Compound, Symmetry, System, Method, Remark, Result, experimental value
Ru3NiGa2, "P-3m1, no. 164", -, DFT (PBEsol), -, ΔH_f -0.13 eV/atom, -
purple plague (AuAl2), "Fm-3m, no. 225", "(111) biaxial strain, ε = -1%", BEEF-vdW, -, theoretical energy gap 0.00 eV, "unstrained AuAl2 (Fm-3m): band gap = 0 eV (a metal, no gap)"
Hf3Zr3PtSb2, P-62m, -, PET-OMat-S (machine-learned potential), -, lowest optical phonon frequency at Γ (imaginary shown as negative) 80.27 cm^-1, -
MgSnSSe, P63mc, -, r2SCAN+rVV10, -, ΔH_f -0.89 eV/atom, -
Ti5Pb, "Cmmm, no. 65", "(001) biaxial strain, ε = -0.5%", DFT (PBEsol), -, theoretical energy gap 0.00 eV, -
NpSn3, "Pm-3m, no. 221", -, r2SCAN meta-GGA, doubtful, maximum phonon frequency at Γ (simulation cell) 135.6 cm^-1, -
La2Ir3CuGa4, "P-4m2, no. 115", "(110) biaxial strain, ε = +1%", HSE06 hybrid DFT, -, DOS near E_F (about ±0.2 eV) 0.573 states/eV per atom; strain-induced change in total energy 1.003 meV atom⁻¹; average in-plane stress (tensile positive) 0.839 GPa, -
Mg7Sn, P-6m2, -, OFR2, -, average volume per atom 21.9 Å³ per atom, -
Ca2Ir4InGe3, "P-4m2, no. 115", uniaxial strain ∥ [001]: -1.2%, r2SCAN+D3(BJ), -, average volume per atom 18.4 Å³ per atom, -
FeIr8, "I4/mmm, no. 139", "(001) biaxial strain, ε = +3%", MVS, -, DOS near E_F (about ±0.2 eV) 0.851 states/eV per atom; spin polarization P close to the Fermi level 19.24 %; largest atomic spin magnetic moment 3.254 μ_B, -
phi-AgIn2, -, "+1.5% [001] uniaxial strain, lateral dimensions fixed", r2SCAN meta-GGA, -, DOS near E_F (about ±0.2 eV) 0.378 states/eV per atom, -
cubic TiC, -, -, DFT-LDA, -, average volume per atom 9.7 Å³ per atom, volume = 10.13 Å³/atom (diffraction)
VSi, "P213, no. 198", -, r2SCAN meta-GGA, -, calculated density 5.013 g cm⁻³; mean nearest-neighbour distance 2.378 Å; lattice parameter a 4.713 Å; average V-site bond length (13 nearest neighbors) 2.697 Å, -
CaSbO3, R-3, on the lattice of CaBiO3, HSE06 hybrid DFT, -, photon energy at which the absorption coefficient reaches 10 μm⁻¹ 2.893 eV; reflectance at 589 nm 16.93 %; index of refraction n for 589 nm light 2.398; imaginary part of the refractive index at 589 nm 0.000; index of refraction n for 193 nm light 2.144; imaginary part of the refractive index at 193 nm 1.044, -
CrVZrN3, "P3m1, no. 156", "(0001) biaxial strain, ε = +1.5%", OFR2, doubtful, theoretical energy gap 0.00 eV, -
Cd6Co, "R-3, no. 148", -, DFT-LDA, doubtful, spin polarization P close to the Fermi level -49.99 %, -
MoCo3, "I4/mmm, no. 139", lattice fixed to that of MoPt3, r2SCAN meta-GGA, doubtful, theoretical energy gap 0.00 eV, -
PtV2Ge4, "R-3m, no. 166", -, PBEsol+DMFT, -, maximum dynamically screened moment of a d shell in the paramagnetic state 1.332 μ_B; highest instantaneous on-site magnetic moment of the d electrons 2.312 μ_B; effective mass enhancement 2.619, -
ordered In0.5Al0.5Sb, "R3m, no. 160", "(0001) biaxial strain, ε = -2%", r2SCAN meta-GGA, -, lattice parameter a 4.411 Å; unit cell dimension c 22.32 Å; calculated density 5.104 g cm⁻³; mean nearest-neighbour distance 2.697 Å; shortest Al–neighbor distance in the first coordination shell 2.665 Å; distance from aluminum to the furthest atom in its first coordination sphere 2.688 Å, -
Co4STe3, P4mm, -, DFT-LDA, doubtful: it includes the strain energy of another functional's geometry, ΔH_f -0.27 eV/atom, -
Ba2MnB2O6, "R-3m, no. 166", -, OFR2, not the ground state; doubtful: it includes the strain energy of another functional's geometry, ΔH_f -2.59 eV/atom, -
HgZn2SeTe2, C222, -, r2SCAN meta-GGA, -, average volume per atom 25.9 Å³ per atom, -
BaGa2In2O7, "R32, no. 155", -, DD-RSH-CAM, -, theoretical min. direct gap 5.039 eV, -
ZrVS2Se2, "P-3m1, no. 164", "(0001) biaxial strain, ε = -2%", rev-vdW-DF2, -, strain component in the direction normal to (0001) 0.875 %, -
YP5, "P21/m, no. 11", "+3% [100] uniaxial strain, lateral dimensions fixed", r2SCAN meta-GGA, -, theoretical min. direct gap 0.994 eV, -
Ba2Co3O5, "Immm, no. 71", -, DFT (PBEsol), -, ΔH_f -1.55 eV/atom, -
SrAgAs, "P-6m2, no. 187", -, rSCAN, -, DOS near E_F (about ±0.2 eV) 0.121 states/eV per atom, -
LaInTeSe, "Pm, no. 6", -, r2SCAN meta-GGA, -, CBM effective mass 0.53 mₑ, -
Sn2PSe2, "R-3m, no. 166", uniaxial strain ∥ [11-20]: -0.8%, MS0, -, DOS near E_F (about ±0.2 eV) 0.222 states/eV per atom, -
ZnCu3S4, "P-43m, no. 215", -, DFT-LDA, -, DOS near E_F (about ±0.2 eV) 0.607 states/eV per atom, -
TiSiC2, P63mc, on the lattice of HfSiC2, GW (G0W0 from PBEsol), -, theoretical min. direct gap 1.743 eV, -
Mo6InSi, P4/mmm, -, r2SCAN meta-GGA, -, calculated density 9.525 g cm⁻³; mean nearest-neighbour distance 2.696 Å; lattice parameter a 4.347 Å; unit cell dimension c 6.630 Å; average In-site bond length (12 nearest neighbors) 2.900 Å, -